DFT results

We ran PBE0@PBE on the tetragonal TlSe (101) surface (10.8 Å film) and found that its calculated smallest direct gap is 2.339 eV. In experiments on bulk TlSe (I4/mcm), the smallest direct gap is 1.05 eV (along c, polarised optical measurement).